First-principles data

compound  symmetry  case  theory  remark  result  measured
L10 FePt  P4/mmm  (110) surface, 5.7 Å film  PBEsol  doubtful  near-EF spin polarization -49.19 %  -
TaNbAsP  Pc  (010) surface, 9.6 Å film  BLYP  -  E_vac − EF 3.69 eV  -
orthorhombic ZnGeN2  -  -  HSE06@PBE  -  calculated electronic band gap 3.26 eV  band gap 3.3 eV (orthorhombic, direct)
InAl3NAs3  Cm  neutral In-on-As antisite (site 1 of 2), 32-atom cell  PBEsol  -  average outward displacement of the defect's nearest neighbors 0.111 Å; maximum change in position of a host atom 0.204 Å  -
trigonal ordered Mg0.5Cd0.5Se(11-20) surface  P3m1  8.6 Å thick film  HSEsol  -  calculated minimum direct band gap 2.898 eV  -
orthorhombic ordered CuHg0.5Zn0.5(110) surface  Pmmm  4.3 Å thick film  PBEsol  -  density of states within about 0.2 eV of the Fermi energy 0.433 states/eV per atom  -
monoclinic HfPtSe3Te  Pm  two-dimensional (2D) nanosheet, 1 monolayer  rev-vdW-DF2  -  E_form -0.64 eV atom⁻¹  -
zinc blende Si0.5Ge0.5(110) surface  F-43m  7.9 Å thick hydrogen-passivated film  r2SCAN  -  surface energy γ relative to the bulk crystal and gas-phase H2 0.230 J m-2  -
rhombohedral ordered In0.5Ga0.5ScO3  R3  -  MACE-MPA-0 (machine-learned potential)  -  E_form -2.73 eV atom⁻¹  -
trigonal CuI  P3m1  two-dimensional (2D) nanosheet, 4L  LDA  doubtful  valence band maximum below the vacuum level 4.99 eV  CuI (F-43m): ionisation energy 6 eV (photoemission threshold)
monoclinic VPtSe2Te2  Cm  -  vdW-DF-cx  doubtful: it includes the strain energy of another functional's geometry  E_form -0.38 eV atom⁻¹  -
trigonal TaW3Se4Te4  P3m1  -  r2SCAN+rVV10  -  a 3.455 Å; c-axis lattice parameter 27.26 Å  -
orthorhombic ScCoSi(010) surface  Pnma  7.9 Å thick film  PBEsol  -  calculated electronic band gap 0.00 eV  -
Cd3Se2Te  Cmc21  Sb substituting for Se, 1 in 12  PBE0  -  calculated gap between the highest occupied and lowest unoccupied levels 1.044 eV; total magnetic moment per cell 1 μ_B; largest on-site spin moment 0.239 μ_B  -
hexagonal HfMoN2(11-20) surface  P-6m2  4.4 Å thick film  PBE  -  surface energy 2.23 J m-2  -
tetragonal Ti4CS(100) surface  I-4m2  4.5 Å thick film  PBE  -  surface energy 1.04 J m-2  -
trigonal Li2SnN2  P-3m1  -  PBEsol  -  a 3.257 Å; c-axis lattice parameter 5.441 Å; mass density 5.336 g cm⁻³; average nearest-neighbor distance 2.093 Å; minimum nearest-neighbour distance 2.054 Å  -
Ruddlesden-Popper Ba2ZrO4  I4/mmm  -  PBE  -  a 4.225 Å; c-axis lattice parameter 13.57 Å  a = 4.205, c = 13.587 Å (diffraction)
AuSe  -  film, in (010) orientation,, with a thickness of about 8 Å  PBEsol  -  a 6.450 Å; unit cell dimension b 7.823 Å; average nearest-neighbor distance 2.488 Å; out-of-plane distance between the outermost atoms 5.410 Å  -
orthorhombic BaCl2(001) surface  -  14.0 Å thick film  HSE06@PBE  -  valence band maximum below the vacuum level 7.60 eV  -
rhombohedral LiFe6Si4  R-3m  -  PBEsol  -  E_form -0.41 eV atom⁻¹  -
Ge3Si  Imm2  (010) surface, 13.1 Å film, hydrogen-capped  PBE  -  electron affinity 3.81 eV  -
B2 CoAl  -  -  r2SCAN  -  cell volume per atom 11.2 Å3/atom  -
orthorhombic TiGeO4(010) surface  Cmmm  12.9 Å thick film  PBEsol  -  surface energy 0.92 J m-2  -